First-principles data

crystal	symmetry	case	functional	remark	result	observed
monoclinic GeSiN2O	Cm	-1% uniaxial strain along [100]	PBE+D3	doubtful	directional harmonic mean hole mass ⟨1/mh*⟩⁻¹ 2.874 m0	-
Cu3VO4	I-42m	-	DFT-r2SCAN	-	directional harmonic mean hole mass ⟨1/mh*⟩⁻¹ 1.855 m0	-
monoclinic Mg2Cd3SeTe4	Cm	-1.5% uniaxial strain along [010]	DFT-PBE	-	directional harmonic mean hole mass ⟨1/mh*⟩⁻¹ 0.484 m0; E(ε) − E(0) 1.014 meV atom⁻¹; uniaxial stress σ (positive in tension) -0.595 GPa	-
trigonal YScAl2O6	P-3m1	-	DFT (LDA)	-	directional harmonic mean hole mass ⟨1/mh*⟩⁻¹ 1.124 m0	-
Li2BiNbO6	R-3	-	DFT-PBE	-	directional harmonic mean hole mass ⟨1/mh*⟩⁻¹ 2.251 m0	-
monoclinic Mo4SSeTe6	Pm	-1% uniaxial strain along [010]	PBE+D3(BJ)	-	directional harmonic mean hole mass ⟨1/mh*⟩⁻¹ 1.483 m0; E(ε) − E(0) 1.099 meV atom⁻¹; uniaxial stress σ (positive in tension) -1.485 GPa	-
orthorhombic CdInGaTe4	P222	-	DFT (LDA)	-	directional harmonic mean hole mass ⟨1/mh*⟩⁻¹ 0.203 m0	-
GeCrTe3	-	isolated sheet, +1.2% biaxial strain in its plane	DFT-PBE	doubtful	directional harmonic mean hole mass ⟨1/mh*⟩⁻¹ 0.263 m0	-
Ba4Hf3ZrO10S2	P4mm	-1% biaxial strain in the (001) plane	DFT-PBE	-	directional harmonic mean hole mass ⟨1/mh*⟩⁻¹ 0.696 m0; mean in-plane stress (negative in compression) -3.290 GPa	-
karrooite (MgTi2O5)	Cmcm	-	optB88-vdW	-	directional harmonic mean hole mass ⟨1/mh*⟩⁻¹ 1.073 m0	-
tetragonal LaYSc2O6	I-42m	-	DFT-PBEsol	doubtful	directional harmonic mean hole mass ⟨1/mh*⟩⁻¹ 1.009 m0	-
pyrite-type MgTe2	Pa-3	-	PBE+D3	-	directional harmonic mean hole mass ⟨1/mh*⟩⁻¹ 0.598 m0	-
monoclinic K2SiO3	C2/c	-	DFT-PBE	doubtful	directional harmonic mean hole mass ⟨1/mh*⟩⁻¹ 3.608 m0	-
cubic CsPbBr3	Pm-3m	-	DFT (LDA)	-	directional harmonic mean hole mass ⟨1/mh*⟩⁻¹ 0.136 m0	CsPbBr3 (Pnma): hole mass 0.24 m_e (single crystal, angle-resolved photoelectron spectroscopy)
rhombohedral Cs2Ga2Br3F3	R3m	-	WC	doubtful	directional harmonic mean hole mass ⟨1/mh*⟩⁻¹ 0.809 m0	-
orthorhombic InAl2As2Sb	Imm2	-2% uniaxial strain along [001]	DFT-PBEsol	-	directional harmonic mean hole mass ⟨1/mh*⟩⁻¹ 0.124 m0	-
trigonal Mg4Se3Te	P3m1	-	WC	-	directional harmonic mean hole mass ⟨1/mh*⟩⁻¹ 0.496 m0	-
KCaCO3F	P-6m2	-	vdW-DF-cx	doubtful	directional harmonic mean hole mass ⟨1/mh*⟩⁻¹ 1.443 m0	-
BeZnS2	P3m1	-	GLLB-SC	-	directional harmonic mean hole mass ⟨1/mh*⟩⁻¹ 0.597 m0	-
Pb2HfSnO6	P4/mmm	at 10 GPa	DFT-PBEsol	-	directional harmonic mean hole mass ⟨1/mh*⟩⁻¹ 0.461 m0	-
cubic CsRbBiTlCl6	F-43m	-	DFT-PBEsol	-	directional harmonic mean hole mass ⟨1/mh*⟩⁻¹ 0.166 m0	-
trigonal Sn3N4	P31c	-	DFT-r2SCAN	doubtful	directional harmonic mean hole mass ⟨1/mh*⟩⁻¹ 1.496 m0	-
rhombohedral Ge3Si11	R3m	-	GFN1-xTB (tight binding)	-	directional harmonic mean hole mass ⟨1/mh*⟩⁻¹ 0.235 m0; polycrystalline shear modulus in the Voigt-Reuss-Hill approximation 43.85 GPa; Young's modulus (Voigt–Reuss–Hill average) 111.5 GPa; elastic modulus C11 146.5 GPa; elastic modulus C12 52.67 GPa	-
cinnabar (HgS)	-	-2% biaxial strain in the (0001) plane	DFT (LDA)	-	directional harmonic mean hole mass ⟨1/mh*⟩⁻¹ 0.569 m0; E(ε) − E(0) 3.645 meV atom⁻¹; mean in-plane stress (negative in compression) -1.235 GPa	-
LiGaMo2O8	P-1	-3.6% biaxial strain in the (010) plane	r2SCAN+SOC	-	directional harmonic mean hole mass ⟨1/mh*⟩⁻¹ 5.171 m0	-
Li2TaSbO6	R3	-1.2% biaxial strain in the (11-20) plane	DFT-PBEsol	doubtful	directional harmonic mean hole mass ⟨1/mh*⟩⁻¹ 1.964 m0	-
tetragonal HfSe2	I-42d	-	DFT-r2SCAN	doubtful	directional harmonic mean hole mass ⟨1/mh*⟩⁻¹ 2.112 m0	-
monoclinic Ga2S3	-	-	rev-vdW-DF2	-	directional harmonic mean hole mass ⟨1/mh*⟩⁻¹ 0.705 m0	-
tetragonal Zr2GeSiO8	I-4	+2% biaxial strain in the (100) plane, other dimensions held	DFT-PBE	-	directional harmonic mean hole mass ⟨1/mh*⟩⁻¹ 1.570 m0; E(ε) − E(0) 10.69 meV atom⁻¹; mean in-plane stress (negative in compression) 8.277 GPa	-
rhombohedral SnSb2O6	R3	+0.5% uniaxial strain along [11-20]	PBE+D3(BJ)	doubtful	directional harmonic mean hole mass ⟨1/mh*⟩⁻¹ 2.423 m0	-
orthorhombic In2Ga2AlN5	Imm2	-1% biaxial strain in the (001) plane	DFT (LDA)	-	directional harmonic mean hole mass ⟨1/mh*⟩⁻¹ 0.280 m0	-
rhombohedral MgZn7O8	R3m	-1% biaxial strain in the (10-10) plane	DFT (LDA)	-	directional harmonic mean hole mass ⟨1/mh*⟩⁻¹ 0.448 m0	-